Computed values

formula, symmetry, system, observed, theory, result
ReMo3S8, P-6m2, "biaxial ε∥ = +1.5%, (0001) plane", -, PBE+D3(BJ), cell length a 3.194 Å; cell length c 23.87 Å; calculated density 5.750 g cm⁻³; average nearest-neighbor distance 2.405 Å; distance from molybdenum to the closest atom in its first coordination shell 2.410 Å; first-shell Mo bond distance (max.) 2.411 Å
NiCo3Si8, C2/m, "biaxial ε∥ = +0.5%, (001) plane", -, PBEsol, cell length a 12.54 Å; unit-cell parameter b 3.783 Å; cell length c 6.492 Å; calculated density 5.043 g cm⁻³; average nearest-neighbor distance 2.298 Å; distance from silicon to the closest atom in its first coordination shell 2.288 Å
Ru4Ir3, P3m1, at 3 GPa, -, PBEsol, cell length a 2.700 Å; cell length c 30.04 Å; calculated density 17.18 g cm⁻³; average nearest-neighbor distance 2.629 Å; distance from ruthenium to the closest atom in its first coordination shell 2.592 Å; first-shell Ru bond distance (max.) 2.700 Å
ReMo2WSe8, P-6m2, "biaxial ε∥ = -1%, (0001) plane", -, PBE+D3(BJ), cell length a 3.235 Å; cell length c 25.48 Å; calculated density 8.583 g cm⁻³; average nearest-neighbor distance 2.523 Å; distance from tungsten to the closest atom in its first coordination shell 2.527 Å; first-shell W bond distance (max.) 2.527 Å
SnGeSi4N8, Pm, -, -, PBE, cell length a 7.886 Å; unit-cell parameter b 3.037 Å; cell length c 7.964 Å; calculated density 4.149 g cm⁻³; average nearest-neighbor distance 1.772 Å; conventional-cell β 119.3 degrees
Ni3PtGe4, Pm, "biaxial ε∥ = +3%, (001) plane", -, PBE, cell length a 5.631 Å; unit-cell parameter b 3.668 Å; cell length c 5.768 Å; calculated density 9.225 g cm⁻³; average nearest-neighbor distance 2.410 Å; distance from germanium to the closest atom in its first coordination shell 2.350 Å
Ni3Pt2Fe3, P4mm, -3% axial strain in the [110] direction, -, PBEsol, cell length a 3.565 Å; cell length c 7.489 Å; calculated density 12.81 g cm⁻³; average nearest-neighbor distance 2.484 Å; distance from iron to the closest atom in its first coordination shell 2.483 Å; first-shell Fe bond distance (max.) 2.685 Å
BiIn2GaO6, R3, -, -, PBE, cell length a 5.567 Å; cell length c 14.89 Å; calculated density 7.534 g cm⁻³; average nearest-neighbor distance 2.098 Å
InLiCs2I6, P4/mmm, -, -, PBEsol, cell length a 5.893 Å; cell length c 11.81 Å; calculated density 4.651 g cm⁻³; average nearest-neighbor distance 3.097 Å; distance from lithium to the closest atom in its first coordination shell 2.947 Å; first-shell Li bond distance (max.) 3.097 Å
TaNb2TiC4, P2/m, "biaxial ε∥ = -0.8%, (010) plane", -, r²SCAN, cell length a 5.392 Å; unit-cell parameter b 3.158 Å; cell length c 5.401 Å; calculated density 8.855 g cm⁻³; average nearest-neighbor distance 2.194 Å; distance from tantalum to the closest atom in its first coordination shell 2.194 Å
HfN (hafnium nitride), P63/mmc, pressurized to 15 GPa, HfN (Fm-3m) at ambient pressure: density = 13.8 g/cm³, PBEsol, cell length a 3.070 Å; cell length c 5.296 Å; calculated density 14.79 g cm⁻³; average nearest-neighbor distance 2.212 Å; distance from hafnium to the closest atom in its first coordination shell 2.212 Å; first-shell Hf bond distance (max.) 2.212 Å
TaNb2W3C5, Cm, -, -, r²SCAN, cell length a 5.417 Å; unit-cell parameter b 9.405 Å; cell length c 5.368 Å; calculated density 12.66 g cm⁻³; average nearest-neighbor distance 2.121 Å; conventional-cell β 110.2 degrees
LaGa2, P6/mmm, +1.5% biaxial strain in the (0001) plane, "unstrained LaGa2 (P6/mmm): a = 4.313, c = 4.415 Å (diffraction)", PBEsol, cell length a 4.360 Å; cell length c 4.316 Å; calculated density 6.505 g cm⁻³; average nearest-neighbor distance 2.783 Å; distance from lanthanum to the closest atom in its first coordination shell 3.316 Å; first-shell La bond distance (max.) 3.316 Å
SbGa2P2As, Imm2, "biaxial ε∥ = -3%, (100) plane", -, PBE, cell length a 3.989 Å; unit-cell parameter b 13.69 Å; cell length c 5.014 Å; calculated density 4.830 g cm⁻³; average nearest-neighbor distance 2.419 Å; distance from phosphorus to the closest atom in its first coordination shell 2.320 Å
PdCo3, C2/m, -, -, PBEsol, cell length a 8.793 Å; unit-cell parameter b 5.101 Å; cell length c 4.368 Å; calculated density 10.17 g cm⁻³; average nearest-neighbor distance 2.440 Å; conventional-cell β 109.2 degrees
Ni3Ru3Sc2C2, P-4m2, "biaxial ε∥ = +2%, (001) plane", -, PBE, cell length a 4.052 Å; cell length c 7.867 Å; calculated density 7.627 g cm⁻³; average nearest-neighbor distance 2.146 Å; distance from ruthenium to the closest atom in its first coordination shell 2.027 Å; first-shell Ru bond distance (max.) 2.045 Å